First-principles data

1. LiBO2 [P21/c], -1% biaxial strain in the (001) plane: r²SCAN atomic volume 9.2 Å³ per atom [observed: unstrained LiBO2 (P21/c): volume = 9.26 Å³/atom (diffraction)]
2. Rh2 Si2 Y1 [I4/mmm]: PBEsol electronic density of states near the Fermi level (within about 0.2 eV) 0.425 states/eV per atom, free-carrier plasma energy averaged over all directions 4.283 eV, ab-plane unscreened plasma frequency 3.678 eV, free-carrier plasma energy in the c direction 5.290 eV, directionally averaged resistivity–mean free path product 15.17 10⁻¹⁶ Ω m², basal-plane resistivity scaling figure of merit (ρ$_{0λ}$) 18.78 10⁻¹⁶ Ω m²
3. As1 Ga5 P4 [Imm2]: PBE ρ$_{calc}$ 4.251 g/cc, avg. NN distance r$_{NN}$ 2.391 Å, cell parameter a 3.928 Å, b-axis length 19.63 Å, c-axis lattice parameter 5.547 Å, mean distance d$_{avg}$ of the 4 nearest atoms from the Ga site 2.404 Å
4. rhombohedral YOF [R-3m]: GW (G0W0@PBEsol) calculated E$_{g}$ 7.22 eV [observed: band gap = 7.2 eV (powder)]
5. strontiofluorite (SrF$_{2}$), (001) in-plane biaxial strain of -2.25%: PBEsol static dielectric constant 6.7 [observed: unstrained SrF2 (Fm-3m): static permittivity = 6.48]
6. C1 Hf2 N3 Ti2 [R-3m], uniaxial [0001] strain of +4.5%: SevenNet-l3i5 (machine-learned potential) energy relative to the unstrained structure 22.08 meV per atom, uniaxial tensile stress (negative in compression) 14.46 GPa
7. O2 Ti1 [P3$_{2}$21], at the lattice parameters of GeO$_{2}$: LDA calculated smallest valence-to-conduction band gap at the same k-point 3.650 eV [observed: unstrained O2 Ti1 (anatase, I41/amd): smallest direct gap = 3.5 eV]
8. O3 Sc2 [R-3]: PBEsol energy per atom referenced to the R-3c structure 50.98 meV per atom
9. Al4B2N3P3 [P3m1]: rev-vdW-DF2 electronic density of states near the Fermi level (within about 0.4 eV) 0.186 states/eV per atom
10. Ge1 Ni4 Si3 [Pm], uniaxial [010] strain of -1%: PBEsol electronic density of states near the Fermi level (within about 0.2 eV) 0.285 states/eV per atom, energy relative to the unstrained structure 0.542 meV per atom, uniaxial tensile stress (negative in compression) -1.010 GPa
11. Hf1 O4 Zr1 [Pc], (100) in-plane biaxial strain of +1.5%: PBE energy relative to the unstrained structure 5.874 meV per atom, half-trace of the in-plane stress tensor (compression negative) 5.435 GPa
12. Ba1 Hf2 O6 Sr1 [P4/mmm]: PBEsol calculated E$_{g}$ 3.54 eV
13. AgIn [C2/m]: WC calculated E$_{g}$ 0.00 eV
14. Ag5 Ni1 Sn2 [Pmm2], under +4.5% shear between [001] and [010]: PBEsol avg. NN distance r$_{NN}$ 2.786 Å, shortest Ag–neighbor distance in the first coordination shell 2.794 Å, maximum distance from Ag to its first-shell neighbors 3.102 Å
15. Hf1 Nb2 O6 [C222]: rev-vdW-DF2 electronic density of states near the Fermi level (within about 0.2 eV) 0.626 states/eV per atom
16. Ca2 In1 Te5 Y1 [P2$_{1}$]: PET-OMAD-S (machine-learned potential) lowest zone-center optical phonon frequency (negative if imaginary) 27.19 1/cm